First-principles data

compound	space group	case	method	result	measured
Re5Ni10In4Sb	R-3m, no. 166	-	PBE	maximum spin magnetic moment on a single atom 1.080 μ_B	-
VMoSeTe3	P3m1, no. 156	-	r²SCAN	maximum spin magnetic moment on a single atom 1.108 μ_B	-
Na2MnCl4	Pbam, no. 55	antiferromagnetic order between adjacent (010) planes	PBEsol+U	maximum spin magnetic moment on a single atom 4.475 μ_B	-
VSe	Cmcm, no. 63	-	RPBE	maximum spin magnetic moment on a single atom 2.655 μ_B	-
MnGeO3 ilmenite	-	-	PBE+U	maximum spin magnetic moment on a single atom 4.610 μ_B	ordered moment = 4.6 μB (for Mn, at 4.2 K, by neutron diffraction, on a powder)
SrFe2F7	C2, no. 5	-	r²SCAN	maximum spin magnetic moment on a single atom 4.170 μ_B	-
H2MnO2	-	free-standing 2D crystal, under an in-plane biaxial strain of -1%	PW91	maximum spin magnetic moment on a single atom 4.598 μ_B; E_strain 0.919 meV/atom; mean in-plane 2D stress (positive = tensile) -0.812 N/m	-
La2TiGaO6	P4/mmm, no. 123	under 15 GPa pressure	r²SCAN+D3(BJ)-ATM	maximum spin magnetic moment on a single atom 0.356 μ_B	-
GdNb6PbSn4	R-3m, no. 166	-	PBE+U	maximum spin magnetic moment on a single atom 6.920 μ_B	-
NaLi4VO4	Pmmn, no. 59	-	PBE+U	maximum spin magnetic moment on a single atom 1.850 μ_B	-
HfNbV2O8	C2/m, no. 12	moments aligned ferromagnetically	MS2	maximum spin magnetic moment on a single atom 1.465 μ_B	-
MgCdCu4O6	Cm	-	PBE	maximum spin magnetic moment on a single atom 0.285 μ_B	-
EuTl2	P63/mmc, no. 194	-	PBE	maximum spin magnetic moment on a single atom 6.821 μ_B	-
Sr2CuWO6	Fm-3m, no. 225	-	HSEsol	maximum spin magnetic moment on a single atom 0.761 μ_B	Sr2CuWO6 (I4/m): ordered moment = 0.57 μB (for Cu, at 3 K, by neutron diffraction, on a powder)
LaNiAl	Pnma, no. 62	-	PBE	maximum spin magnetic moment on a single atom 0.000 μ_B	-
ilmenite-type MnSnO3	R-3	at 6 GPa	PBE0	maximum spin magnetic moment on a single atom 4.564 μ_B	-
Li3V2SbO6	C2/m, no. 12	-	r²SCAN	maximum spin magnetic moment on a single atom 2.520 μ_B	-
Mn2Sb2Sn4O13	Imm2, no. 44	-	r²SCAN	maximum spin magnetic moment on a single atom 2.920 μ_B	-
Ba4SrMn5O15	P4/mmm	-	PBE+U	maximum spin magnetic moment on a single atom 3.700 μ_B	-
MgCd2MnS4	Pm	+1.8% shear strain between [100] and [001]	HSE06	maximum spin magnetic moment on a single atom 4.461 μ_B	-
EuAgBi	P63/mmc	+3% biaxial strain in the (0001) plane, other dimensions held	PBEsol	maximum spin magnetic moment on a single atom 6.605 μ_B; E_strain 20.97 meV/atom; mean in-plane stress (negative in compression) 4.123 GPa	-
BaNb5VO16	Amm2	-	r²SCAN	maximum spin magnetic moment on a single atom 0.000 μ_B	-
Ag6CuVF12	R-3, no. 148	-	PBE+U	maximum spin magnetic moment on a single atom 1.800 μ_B	-
Nd2S2Te	P-3m1, no. 164	-	HSEsol	maximum spin magnetic moment on a single atom 2.855 μ_B	-